First-principles data

HfPd5 (Cmmm) (keeping the TiPd5 lattice) was studied in r²SCAN (remark: without LO-TO splitting), where its highest phonon wavenumber at q = 0 (without LO–TO splitting) equals 224 cm^-1.
PdGeS4 (P2/m) (at 8 GPa) was studied in r2SCAN+rVV10 (remark: without LO-TO splitting), where its highest phonon wavenumber at q = 0 (without LO–TO splitting) equals 373 cm^-1.
HfRuNiSi2 (I-4m2) was studied in HSE06 (remark: without LO-TO splitting), where its highest phonon wavenumber at q = 0 (without LO–TO splitting) equals 543 cm^-1.
Within r²SCAN, RuPt2Al4 (R-3m) (uniaxial strain ∥ [0001]: +1%) (remark: without LO-TO splitting) is found to have a highest phonon wavenumber at q = 0 (without LO–TO splitting) of 352 cm^-1.
Within GFN1-xTB (tight binding), ordered InAs0.75Sb0.25 (R3m) (-1.5% biaxial strain in (0001), no Poisson relaxation) (remark: without LO-TO splitting) is found to have a highest phonon wavenumber at q = 0 (without LO–TO splitting) of 241 cm^-1.
Mg2Sn2SSe3 (Pmm2) was studied in MACE-MPA-0 (machine-learned potential) (remark: without LO-TO splitting), where its highest phonon wavenumber at q = 0 (without LO–TO splitting) equals 219 cm^-1.
La2SSe2 (Immm) was studied in r²SCAN (remark: without LO-TO splitting), where its highest phonon wavenumber at q = 0 (without LO–TO splitting) equals 225 cm^-1.
Cs4RbCuO2Te (P4/mmm) (+2.25% shear strain between [110] and [001]) was studied in SevenNet-0 (machine-learned potential) (remark: without LO-TO splitting), where its highest phonon wavenumber at q = 0 (without LO–TO splitting) equals 616 cm^-1.
Ge4PbC3 (P3m1) (keeping the Ge4SnC3 lattice) was studied in LDA (remark: without LO-TO splitting), where its highest phonon wavenumber at q = 0 (without LO–TO splitting) equals 876 cm^-1.
Within MACE-MPA-0 (machine-learned potential), MoNiGe (Pnma) (remark: without LO-TO splitting) is found to have a highest phonon wavenumber at q = 0 (without LO–TO splitting) of 259 cm^-1.
Within PBE0, MgLa2GeO6 (R-3) (external pressure of 20 GPa) (remark: without LO-TO splitting) is found to have a highest phonon wavenumber at q = 0 (without LO–TO splitting) of 847 cm^-1.
TiMo2Pt (P42/mmc) was studied in GGA-PBEsol (remark: without LO-TO splitting), where its highest phonon wavenumber at q = 0 (without LO–TO splitting) equals 344 cm^-1.
Fr2KLuI6 (Fm-3m) was studied in r²SCAN (remark: without LO-TO splitting), where its highest phonon wavenumber at q = 0 (without LO–TO splitting) equals 144 cm^-1.
Ga2Al2B3As7 (I-4m2) was studied in r²SCAN (remark: without LO-TO splitting), where its highest phonon wavenumber at q = 0 (without LO–TO splitting) equals 606 cm^-1.
TiIrGe (P-6m2) (uniaxial strain ∥ [0001]: +0.75%) was studied in PET-OMat-S (machine-learned potential) (remark: without LO-TO splitting), where its highest phonon wavenumber at q = 0 (without LO–TO splitting) equals 257 cm^-1.
Within PET-MAD-S 1.6 (machine-learned potential), ZrTiTa2Si2 (P4mm) (remark: without LO-TO splitting) is found to have a highest phonon wavenumber at q = 0 (without LO–TO splitting) of 379 cm^-1.
Ir2CuZn (P4mm) (uniaxial strain ∥ [100]: -0.75%) was studied in r²SCAN (remark: without LO-TO splitting), where its highest phonon wavenumber at q = 0 (without LO–TO splitting) equals 224 cm^-1.
Within GFN1-xTB (tight binding), Zr3SSe5 (P3m1) (-1% (0001) biaxial strain) (remark: doubtful: it relaxed to a cell whose proportions differ from the given one's by over 8%; without LO-TO splitting) is found to have a highest phonon wavenumber at q = 0 (without LO–TO splitting) of 262 cm^-1.
KScSe2 (R-3m) was studied in r²SCAN (remark: without LO-TO splitting), where its highest phonon wavenumber at q = 0 (without LO–TO splitting) equals 279 cm^-1.
MoHf2C3 (P3m1) was studied in GGA-PBEsol (remark: without LO-TO splitting), where its highest phonon wavenumber at q = 0 (without LO–TO splitting) equals 711 cm^-1.
potassium hexafluoroarsenate (R-3) was studied in r²SCAN (remark: without LO-TO splitting), where its highest phonon wavenumber at q = 0 (without LO–TO splitting) equals 677 cm^-1. As measured, it has a highest zone-centre phonon of 703 cm⁻¹ (powder, infrared absorption).
Within HSE06, SrMgAg2Zn2 (P-3m1) (remark: without LO-TO splitting) is found to have a highest phonon wavenumber at q = 0 (without LO–TO splitting) of 202 cm^-1.
Within r2SCAN+D3(BJ), TaF4 (I4/mmm) (-3% biaxial strain in the (001) plane, other dimensions held) (remark: without LO-TO splitting) is found to have a highest phonon wavenumber at q = 0 (without LO–TO splitting) of 644 cm^-1.
Sn2Ge5C (Cmm2) (+1.6% biaxial strain in (100), no Poisson relaxation) was studied in r²SCAN (remark: without LO-TO splitting), where its highest phonon wavenumber at q = 0 (without LO–TO splitting) equals 469 cm^-1.
Within GGA-PBEsol, CaRhCoP2 (I-4m2) ([110], [001] shear strain component = +4.5%) (remark: without LO-TO splitting) is found to have a highest phonon wavenumber at q = 0 (without LO–TO splitting) of 383 cm^-1.
Ga4BAs5 (I-4) was studied in GFN1-xTB (tight binding) (remark: without LO-TO splitting), where its highest phonon wavenumber at q = 0 (without LO–TO splitting) equals 503 cm^-1.
1T-palladium diselenide ([0001], [1-100] shear strain component = +1.5%) was studied in HSE06 (remark: without LO-TO splitting), where its highest phonon wavenumber at q = 0 (without LO–TO splitting) equals 248 cm^-1. Experiment gives unstrained PdSe2 (orthorhombic puckered pentagonal layered, Pbca) a highest zone-centre phonon of 271.5 cm⁻¹ (300 K, Raman).
In2B2AsSb3 (P-4m2) was studied in PET-OMAD-S (machine-learned potential) (remark: without LO-TO splitting), where its highest phonon wavenumber at q = 0 (without LO–TO splitting) equals 525 cm^-1.
Within PET-OMAD-S (machine-learned potential), Al4As3Bi (Amm2) (remark: without LO-TO splitting) is found to have a highest phonon wavenumber at q = 0 (without LO–TO splitting) of 353 cm^-1.
V2Al (Cmcm) (+2% biaxial strain in the (010) plane) was studied in r²SCAN (remark: without LO-TO splitting), where its highest phonon wavenumber at q = 0 (without LO–TO splitting) equals 387 cm^-1.
Within GGA-PBEsol, Hf2NbSb (P4/mmm) (remark: without LO-TO splitting) is found to have a highest phonon wavenumber at q = 0 (without LO–TO splitting) of 205 cm^-1.
Within PET-OMAD-S (machine-learned potential), NiAs-type SnCu (P63/mmc) (+4.5% shear strain between [0001] and [11-20]) (remark: without LO-TO splitting) is found to have a highest phonon wavenumber at q = 0 (without LO–TO splitting) of 234 cm^-1.